Computed values

- PbSiCTe [R3m]: revTPSS calculated minimum direct band gap 0.558 eV
- ST12 Ge, -0.75% uniaxial strain along [110]: HSE06 (remark: doubtful: the k-points may have missed a band edge, or a crossing of bands) calculated minimum direct band gap 0.803 eV
- demicheleite-(Br) (BiSBr), -4.5% biaxial strain in the (100) plane: LDA (VWN) calculated minimum direct band gap 1.897 eV [experiment: BiSBr (Pnma): smallest direct gap = 2.03 eV (film, photothermal deflection spectroscopy)]
- LuF3 [P-3m1], at 4 GPa: HSE06@PBE calculated minimum direct band gap 10.25 eV